Computed values

When InSb (F-43m) is measured, the C44 is 30.2 GPa (ZnS type, single crystal, adiabatic). We ran AM05 on indium(III) antimonide (InSb) and found that its elastic constant C33 is 59.5 GPa, its elastic constant C44 is 28.0 GPa and its elastic constant C66 is 28.0 GPa.
In the lab, ZnS (phase not stated) shows a refractive index of 2.4 (Ag-activated). In the lab, ZnS (wurtzite, P63mc) shows a size of the birefringence of 0.004 (single crystal, at 1400 nm). When wurtzite ZnS (P63mc) (on the r2SCAN+D4 structure) is calculated with DFT-r2SCAN (remark: of the electrons alone, at long wavelengths), the refractive index is 2.32 and the birefringence is 0.0238.
We ran revPBE+D3 on dolomite calcium magnesium dicarbonate (R3̄) and found that its calculated least direct gap is 5.55 eV.
Experimentally, Fe2O3 (R-3c) has a volume of 10.06 Å³/atom (diffraction). When hematite (iron sesquioxide) is calculated with r2SCAN+U, at 300 K with vibrations, the volume is 10.2 Å³ per atom.
Experiment gives SmRh2 (Fd-3m) a volume of 17.86 Å³/atom (diffraction). When cubic Laves phase SmRh₂ is calculated with PBE0, the volume is 17.8 Å³ per atom.
As measured, Ba2MgWO6 (Fm-3m) has a highest zone-centre phonon of 807 cm⁻¹ (300 K, Raman spectroscopy). When double perovskite barium magnesium tungstate is calculated with LAK (remark: without LO-TO splitting), the highest zone-center phonon frequency is 800 cm⁻¹.
Experimentally, GeO2 (P42/mnm) has a cohesive energy of 4.9919 eV per atom (tetragonal, 0 K). When rutile GeO2 (P42/mnm) is calculated with DFT-r2SCAN, the cohesive energy is 4.97 eV per atom.
We ran BEEF-vdW, with its ensemble's spread on Cu3Au-type Pd₃Sn and found that its formation energy is -0.49 eV per atom.
Measurements on FeSi (P213) find a formation enthalpy of -19.2 kcal/mol (298 K, listed as formation energy). When B20 iron monosilicide is calculated with DFT-r2SCAN, the formation energy is -0.28 eV per atom.
When Bi4O3(BO3)2 (P21/c) is calculated with r2SCAN+rVV10, the static dielectric constant is 36.5.
Measurements on BaWO4 (I41/a) find a formation enthalpy of -407.7 kcal/mol (298 K). When scheelite-type barium tungsten oxide is calculated with r2SCANh, the formation energy is -2.86 eV per atom.
In the lab, Fe3Si (Fm-3m) shows a Debye temperature of 435 K. When Fe3Si (Fm-3m) is calculated with PBE+D3, the longitudinal speed of sound is 6.94 km/s, the transverse speed of sound is 3.79 km/s and the Debye temperature is 563 K.
As measured, GdFe3(BO3)4 (R32) has a volume of 9.87 Å³/atom (297 K, diffraction). We ran r2SCAN+D4 on gadolinium ferroborate (GdFe₃(BO₃)₄) (R32) and found that its volume is 10.0 Å³ per atom.
We ran rev-vdW-DF2 on orthorhombic perovskite scandium orthoaluminate and found that its elastic constant C33 is 386 GPa, its elastic constant C44 is 118 GPa and its elastic constant C66 is 156 GPa.
Experiment gives MgF2 (P42/mnm) a C33 of 201 GPa (single crystal), a C44 of 55.2 GPa (single crystal, 298 K, ultrasonic pulse) and a C66 of 97.8 GPa (single crystal, 298 K, ultrasonic pulse). We ran MS2 on rutile magnesium difluoride and found that its elastic constant C33 is 207 GPa, its elastic constant C44 is 55.9 GPa and its elastic constant C66 is 99.7 GPa.
When Mn2Al3Si3O11(OH)3 (P21/m) is calculated with revTPSS (remark: in its own antiferromagnetic order), the net magnetic moment is 0.00 μB per atom.
Experiment gives SeO2 (P42/mbc) a = 8.37, c = 5.06 Å (selenolite). We ran HSE06+D3 on selenium(IV) oxide (SeO₂) (P4₂/mbc) and found that its lattice constant a is 8.286 Å and its lattice constant c is 5.028 Å.
We ran DFT (LDA) on tetragonal dimolybdenum nitride and found that its elastic constant C33 is 434 GPa, its elastic constant C44 is 71.6 GPa and its elastic constant C66 is 162 GPa.
When Ni2Si (Pnma) is measured, the Young's modulus is 160.88 GPa. When delta-dinickel silicide is calculated with r2SCANh, the isotropic shear modulus is 67.8 GPa, the isotropic Young's modulus is 183 GPa, the isotropic Poisson's ratio is 0.352, the elastic constant C11 is 192 GPa, the elastic constant C12 is 193 GPa and the elastic constant C13 is 164 GPa.
When tetragonal cerium orthovanadate (I4₁/amd) is calculated with revPBE+D3, the formation energy is -2.84 eV per atom.
We ran LAK on Ba3Sr2Ti5O15 (C2/m) and found that its lattice constant a is 16.927 Å, its lattice constant b is 5.647 Å, its lattice constant c is 6.916 Å and its cell angle β is 105.80 degrees.
In experiments on MgTe (P63mc), the formation enthalpy is -209.2 kJ/mol (wurtzite, 298 K). We ran revPBE on wurtzite magnesium telluride and found that its formation energy is -0.91 eV per atom.
When Zn3P2 (P42/nmc) is measured, a = 8.113, c = 11.47 Å (tetragonal, Zn3P2 type (D5_9), single crystal, single-crystal X-ray diffraction). When α-trizinc diphosphide is calculated with rev-vdW-DF2, the lattice constant a is 8.082 Å and the lattice constant c is 11.369 Å.
When Na2S (Fm-3m) is measured, the volume is 23.39 Å³/atom (diffraction). When antifluorite Na2S (Fm-3m) is calculated with vdW-DF2, the volume is 23.8 Å³ per atom.
As measured, Pt (Fm-3m) has a volume of 15.08 Å³/atom (diffraction). When Pt (Fm-3m) is calculated with DFT-PBE, the volume is 15.6 Å³ per atom.
Measurements on BiB3O6 (C2) find a = 7.116, b = 4.993, c = 6.508 Å (monoclinic, crystal structure from earlier work, on the paper's own axes). When alpha-BiBO is calculated with r2SCAN0, the lattice constant a is 7.045 Å, the lattice constant b is 5.063 Å, the lattice constant c is 6.505 Å and the cell angle β is 105.40 degrees.
Measurements on CdCl2 (R-3m) find a = 3.85, c = 17.46 Å (CdCl2 type). When cadmium(II) chloride (CdCl₂) (R3̄m) is calculated with r2SCAN0, the lattice constant a is 3.857 Å and the lattice constant c is 18.327 Å.
When chalcopyrite zinc tin diphosphide (I4̄2d) is calculated with vdW-DF2, the isotropic shear modulus is 34.1 GPa, the isotropic Young's modulus is 84.0 GPa, the isotropic Poisson's ratio is 0.230, the elastic constant C11 is 82.8 GPa, the elastic constant C12 is 36.3 GPa and the elastic constant C13 is 36.0 GPa.
Experiment gives NH6AsO4 (I-42d) a refractive index of 1.586 (at 486.1 nm, in the basal plane). When ADA (NH₆AsO₄) (I4̄2d) is calculated with DFT-HSE06 (remark: of the electrons alone, at long wavelengths), the refractive index is 1.53 and the birefringence is 0.0774.
In experiments on Mg2SiO4 (Pnma), the band gap is 8.4 eV (forsterite, single crystal). We ran SCAN on forsterite (Mg2SiO4) (Pnma) and found that its calculated least direct gap is 5.67 eV.
Experimentally, CrAs (Pnma) has an ordered moment of 1.7 μB (MnP type, for Cr, double helical order). We ran optB88-vdW on MnP-type chromium monoarsenide and found that its spin moment of Cr is 2.33 μB and its spin moment of As is 0.06 μB.
We ran DFT-PBEsol on NaB3O5 (P21/c) and found that its lattice constant a is 9.032 Å, its lattice constant b is 11.081 Å, its lattice constant c is 12.128 Å and its cell angle β is 90.57 degrees.